With RPA@r²SCAN, we obtain for cubic ordered Ba₀.₅Ca₀.₅Sc₂O₄ (F4̄3m) a formation enthalpy of -3.57 eV atom⁻¹.
Calculations on rhombohedral Rh₃Li₂NaTe₆ (R3̄) with DFT-r2SCAN (remark: doubtful: the gap is so narrow that the bands may be inverted) yield an electron band mass of 0.23 m_e.
With TASK, we obtain for trigonal V₂SnBaO₈ (P3̄m1) (remark: doubtful) an electron band mass of 2.76 m_e.
Calculations on monoclinic FeTlSe₂ (C2/m) (-2% uniaxial strain along [010]) with MACE-MPA-0 (machine-learned potential) (remark: not the ground state) yield a cell volume per atom of 25.3 Å3/atom. Measurements on unstrained FeTlSe2 (C2/m) find a volume of 25.75 Å³/atom (diffraction).
Calculations on monoclinic Pd₄VTi (C2/m) with DFT-PBEsol yield a cell volume per atom of 14.3 Å3/atom.
With SOGGA, we obtain for orthorhombic SnPb₂S₃ (Pmmn) a bulk modulus K of 57 GPa.
With DFT (LDA), we obtain for monoclinic In₂Ni₃Te₂ (C2/m) a theoretical E_g of 0.00 eV.
Calculations on monoclinic Nb₅TaC₃Te₆ (Cm) with optB86b-vdW yield a D(E) averaged from about 0.4 eV below to about 0.4 eV above E_F of 0.347 states/eV per atom.
Calculations on cubic AlFeOsTi (F4̄3m) (+1.2% biaxial strain in the (001) plane) with HSE12s yield a total magnetic moment per atom of 0.75 μB/atom.
With DFT-PBEsol, we obtain for rhombohedral AuBa₂O₂Br (R3̄m) a bulk modulus K of 45 GPa.
With DFT-HSE06, we obtain for orthorhombic ZnHf₃O (Cmcm) a formation enthalpy of -1.14 eV atom⁻¹.
With DFT-HSE06, we obtain for tetragonal ordered BaZr₀.₅Ti₀.₅N₂ (P4mm) a length of lattice vector a of 4.047 Å, a c lattice constant of 8.275 Å, a density of 5.755 g/cc and a nearest-neighbor distance averaged over all atoms of 2.182 Å.
With DFT-PBEsol, we obtain for PbCl2-type CdF₂ (on the lattice of CaF2) a G_Hill of 23.90 GPa, an E_VRH of 65.20 GPa, a ν (Hill average) of 0.364, a polycrystalline longitudinal sound velocity of 4.048 km s⁻¹, a speed of sound (shear waves, polycrystal) of 1.873 km s⁻¹ and an elastic Debye temperature θ_D of 272.7 K. When unstrained CdF2 (fluorite, Fm-3m) is measured, the shear modulus is 32.62 GPa (295 K, Hill average of single-crystal constants, ultrasonic pulse), the Poisson's ratio is 0.36 (295 K, Hill average of single-crystal constants, ultrasonic pulse), the longitudinal speed of sound is 4.838 km/s (295 K, Hill average of single-crystal constants, ultrasonic pulse), the transverse speed of sound is 2.26 km/s (295 K, Hill average of single-crystal constants, ultrasonic pulse) and the Debye temperature is 321.9 K (295 K, from elastic constants, Hill average of single-crystal constants, ultrasonic pulse).
With DFT-HSE06, we obtain for monoclinic AlPd₃Au₃Pt (C2/c) a theoretical E_g of 0.00 eV.
With WC, we obtain for rhombohedral ordered Hg₀.₄Mg₀.₆S₀.₈Se₀.₂ (R3m) (+1.5% shear strain between [11-20] and [0001]) a direction-averaged hole mass m_h (harmonic mean) of 0.275 m_e, a strain energy E_s of 0.208 meV atom⁻¹ and a shearing stress (τ) of 0.179 GPa.
With DFT-PBEsol, we obtain for Ca2MgPt4Ge3 (P-4m2) (-3% biaxial strain in the (110) plane, other dimensions held) a D(E) averaged from about 0.2 eV below to about 0.2 eV above E_F of 0.544 states/eV per atom, a strain energy E_s of 27.95 meV atom⁻¹ and a mean in-plane stress σ_∥ (positive = tensile) of -8.819 GPa.
Calculations on orthorhombic TiSi (Cmmm) (+1% uniaxial strain along [001]) with DFT-PBEsol yield a D(E) averaged from about 0.2 eV below to about 0.2 eV above E_F of 0.534 states/eV per atom, an average Fermi velocity of 4.372 10⁵ m/s, a strain energy E_s of 0.756 meV atom⁻¹ and a σ (uniaxial, tension positive) of 1.779 GPa.
Calculations on CoPd4Zn (P4/mmm) with rVV10 yield a total magnetic moment per atom of 0.45 μB/atom.
With DFT-r2SCAN, we obtain for BaLi2Ga (R-3m) (on the lattice of BaCu2Ga) a D(E) averaged from about 0.2 eV below to about 0.2 eV above E_F of 0.534 states/eV per atom and an average Fermi velocity of 4.537 10⁵ m/s.
Calculations on orthorhombic N (Immm) (at 3 GPa) with LAK (remark: doubtful) yield a direction-averaged hole mass m_h (harmonic mean) of 3.192 m_e.
Calculations on hexagonal SnCu₂Zr (P6₃/mmc) (-1.2% biaxial strain in the (0001) plane) with SOGGA yield a cell volume per atom of 16.1 Å3/atom.
With evGW0@r²SCAN, we obtain for triclinic C₁₈H₁₄O₂Se₂ (P1̄) (+1.5% biaxial strain in the (010) plane, other dimensions held) a theoretical E_g of 2.22 eV.
With r²SCAN+D3(BJ), we obtain for C8H6F3NO (P-1) (at 1.5 GPa) a min. optical phonon freq. at Γ (imag. as negative) of 50.77 cm-1.
Calculations on monoclinic Bi₂InMgPd₈Mn₄ (C2/m) with DFT-r2SCAN yield a formation enthalpy of -0.45 eV atom⁻¹.